## CdBeS2 (I-42d), (110) surface
DFT-r2SCAN results
surface formation energy: 0.54 J/m2

## (01-15) ZrTi2B4C surface (R-3m)
DFT-r2SCAN results
workfunction: 3.91 eV

## Tc4Os4CN (P3m1)
DFT-r2SCAN results
E_f: -0.09 eV per atom

## MnNb2O6 (P42/mnm)
r2SCAN+U results
volume: 11.8 Å³ per atom
lab value: MnNb2O6 (Pbcn): volume = 11.73 Å³/atom (diffraction)

## CdIn4Al2As4Se4 (I-4m2)
r2SCAN+rVV10 results
G: 24 GPa
Young's modulus E: 61 GPa

## (01-18) NaTaO3 surface (R-3c)
DFT-r2SCAN results
surface formation energy: 1.22 J/m2

## AuAlSnTe4 (I-4), temperature: 600, bands: hse06, carriers: holes, doping: 19
perturbation theory (r2SCAN) results
ε∞ (AMSET input): 12.0

## ZnPt2O5 (Cc)
DFT-HSE06 results
calculated VBM–CBM gap: 2.18 eV

## As2Te2Se (P21/c), temperature: 600, bands: hse06, carriers: electrons, doping: 19
phonons at Γ and the response to a field (r2SCAN+rVV10) results
DC dielectric constant specified in the AMSET settings: 15.6
effective polar phonon energy: 14 meV

## B2O3 (I213)
DFT-r2SCAN results
calculated density: 0.53 g/cm³
decomposition energy ΔEd (compound minus competing phases): 38 meV atom⁻¹
cohesion energy: 6.69 eV per atom
lab value: B2O3 (amorphous): density = 1812 kg/m³, or 1.812 g/cm³ (298 K); B2O3 (phase not stated): cohesive energy = 754.43 kcal/mol (single crystal, atomization enthalpy at 298.15 K)

## Sr2TiTa2MoO12 (P3)
DFT-HSE06 results
ε∞: 3.74
wavenumber of the lowest optical phonon at the Γ point: 37 cm⁻¹
maximum phonon frequency ω_max at Γ (with NAC): 856 cm⁻¹

## BaY4Ge3Si2O17 (P21/m)
DFT-HSE06 results
calculated VBM–CBM gap: 5.97 eV

## TiVO3 (R32)
r2SCAN+U results
calculated optical absorption edge minus bandgap: 0.20 eV
birefringence (λ = 589 nm): 0.550
refractive index at 589 nm: 0.91

## Ga2Al3SeI9 (P1)
DFT-r2SCAN results
E_f: -0.69 eV per atom

## FeCrO3 (R32)
Boltzmann equation in the hybrid HSE06 results
coherence (tunnelling) conductivity normalised to total κL at room temperature (HSE06 + BTE): 1.93 %
avg. phonon linewidth/frequency (300 K, BTE, HSE06): 1.30 %

## Ge4Te5 (P-3m1), spin-orbit: if heavy
Eliashberg theory (on r2SCAN's linear response, with PBEsol's spin-orbit correction) results
clean-limit coherence length (r2SCAN, with any SOC correction): 110 nm
superconducting gap variation across the Fermi surface (r2SCAN, SOC-corrected where applicable): 101 %
λ⟨ω²⟩ (r2SCAN, with any SOC correction): 75 meV²

## orthorhombic NiGe (Pnma)
r2SCAN with the coupling to phonons results
linear specific heat coefficient γel (r2SCAN, incl. any SOC correction): 1.61 mJ/(mol K²)

## Ca2PO3N (Pnma)
DFT-r2SCAN results
E_f: -2.65 eV per atom

## IrTa3O9 (P6322), gap: HSE06, wavelength: 589, thickness: 500
an independent-particle absorption spectrum (r2SCAN, shifted to HSE06's gap) results
calculated optical absorption edge minus bandgap: 0.00 eV
refractive index at 589 nm: 2.49
birefringence (λ = 589 nm): 0.124

## EuTa2WSe3S3 (P-62m), temperature: 300
Boltzmann equation in PET-OMat, on a structure that the potential relaxed and DFT didn't results
off-diagonal fraction κOD/κL at room temperature (phonon Boltzmann transport, MLFF): 1.26 %
fractional four-phonon scattering rate Γ4/Γ_tot of heat-carrying phonons at room temperature from the Boltzmann transport equation (BTE) using an ML interatomic potential: 5.2 %
Λ50 at room temperature (phonon BTE, MLIP): 41.6 nm
MLIP lattice thermal conductivity in the a direction at room temperature from the phonon BTE: 7.63 W/(m K)
BTE-calculated LTC along the b axis at room temperature using a machine-learning force field (MLFF): 7.63 W/(m K)
lattice thermal conductivity along [001] at room temperature obtained by solving the BTE with MLIP force constants: 1.92 W/(m K)

## SrCaCr(PO4)2 (P-1)
Boltzmann equation in r2SCAN+U results
remark: without scattering by spins
lattice thermal conductivity anisotropy κ_max/κ_min at room temperature (r2SCAN+U, BTE): 1.53
smallest principal value of the lattice thermal conductivity tensor at room temperature from the Boltzmann transport equation with r²SCAN+U: 1.60 W/(m K)
average lattice thermal conductivity at room temperature (r2SCAN+U): 2.00 W/(m K)

## (120) CoNi4 surface (I4/m)
DFT-r2SCAN results
workfunction: 4.38 eV

## AlS (Pnnm)
DFT-r2SCAN results
bulk modulus K: 25 GPa

## ordered In2.5Ga0.5Pb2 (P4/m)
DFT-r2SCAN results
volume: 27.7 Å³ per atom